First-principles data

Compound  Symmetry  System  Functional  Remark  Result  experiment
columbium (Nb)  -  (111) slab, 4.8 Å thick film  DFT-LDA  doubtful: it includes the strain energy of another functional's geometry  surface energy 2.7 J/m2  Nb (Im-3m): mean surface energy 2.21 J/m² (at melting point, in vacuum, zero creep)
Ga8Se5TeS2  -  sheet  r2SCAN meta-GGA  -  mean distance to the nearest neighbour 2.422 Å; height between the outermost atoms 5.150 Å; lattice constant a 3.767 Å; lattice constant b 13.00 Å; mean distance from S to its 3 nearest neighbours 2.357 Å; mean distance from Te to its 3 nearest neighbours 2.627 Å  -
wurtzite CdTe  P63mc  (10-10) surface, 8.1 Å film  PW91  -  computed band gap 1.5 eV  CdTe (P63mc): band gap 1.47 eV (film, UV-Vis absorption)
K3NaTe2O8  P-3m1  -  r2SCAN meta-GGA  -  formation energy -1.5 eV/atom  -
delafossite copper indium oxide  -  -  r2SCAN meta-GGA  -  volume 14 Å³/atom  volume 13.60 Å³/atom (diffraction)
CNbW  P3m1  point defect Ta_W, 1/9 substitution  SevenNet-0 (machine-learned potential)  -  substitution energy -0.8 eV  -
AuInSn2  P4/mmm  (110) slab, 7.3 Å thick film  DFT (PBEsol)  -  surface energy 0.5 J/m2  -
graphite (carbon)  P6_3/mmc  point defect V_C^× (site 1 of 2), pure-element reservoirs, 48-atom supercell  vdW-DF-C09  doubtful: it includes the strain energy of another functional's geometry  formation energy 8.1 eV  -
B1 lithium chloride  -  -  GW (G0W0 from PBE)  -  computed band gap 8.9 eV  band gap 9.5 eV (rock-salt, approximate)
MoSi6W2  C2/m  (110) slab, 8.5 Å thick film  revPBE  -  density of states within about 0.2 eV of the Fermi level 0.377 states/eV per atom  -
alpha-plumbous oxide  P4/nmm  -  rev-vdW-DF2  -  computed band gap 1.3 eV  band gap 1.96 eV (α, direct)
Pt4Si3Ge  Pm  -  DFT (PBE)  doubtful: it includes the strain energy of another functional's geometry  energy of mixing from PtSi and PtGe in the Pnma structure 5.454 meV/atom  -
Co2Rh  Immm  (010) slab, 3.6 Å thick film  DFT-LDA  doubtful: it includes the strain energy of another functional's geometry  surface energy 2.8 J/m2  -
antifluorite dirubidium selenide  Fm-3m  (111) slab, 4.6 Å thick film  HSE06@PBE  -  computed band gap 2.4 eV  -
Ge2N2O  Cmc21  (010) surface, 5.8 Å film  PET-OMAD-S (machine-learned potential)  -  surface energy 1.6 J/m2  -
titanium(II) selenide (TiSe)  Pnma  -  DFT (PBEsol)  -  lattice constant a 6.404 Å; lattice constant b 3.409 Å; lattice constant c 6.175 Å; density 6.251 g/cm³; mean distance to the nearest neighbour 2.514 Å; shortest distance between two atoms 2.514 Å  a = 6.462, b = 3.494, c = 6.222 Å (diffraction, on the paper's own axes)
lautite (CuAsS)  Pnma  (001) surface, 10.7 Å film  r2SCAN meta-GGA  -  density of states within about 0.2 eV of the Fermi level 0.425 states/eV per atom  -
AlInSb2  P-4m2  point defect Ge_Sb, 1/16 substitution  DFT (PBEsol)  -  computed widest gap near the Fermi level 0.331 eV; computed gap between filled and empty levels 0.000 eV  -
aluminium arsenide (AlAs)  -  (10-10)-oriented slab, ~14 Å thick, outermost As replaced by P  LAK  -  ionization energy 5.8 eV  -
HfSTe  P6_3mc  atomically thin sheet, number of layers: 4  optB86b-vdW  doubtful  density of states within about 0.2 eV of the Fermi level 0.295 states/eV per atom  -
WMoS2Te2  P3m1  neutral Mo vacancy (next to 3 S and 3 Te), 36-atom cell, from the pure elements  MACE-MPA-0+D3(BJ) (machine-learned potential)  -  formation energy 2.9 eV  -
C2Ge3Sn3  R3m  -  DFT-LDA  doubtful: the cell and its end members may not have kept one structure  energy of mixing from Sn3C5 and Sn3Ge5 in the P-43m structure 195.8 meV/atom  -
In2AsSb  P3m1  -  DFT (PBEsol)  -  lattice constant a 4.446 Å; lattice constant c 7.323 Å; density 5.646 g/cm³; mean distance to the nearest neighbour 2.687 Å; mean distance from Sb to its 4 nearest neighbours 2.786 Å  -
akimotoite (magnesium metasilicate)  R-3  (10-11) slab, 8.0 Å thick film  DFT (PBE)  -  electron affinity 2.4 eV  -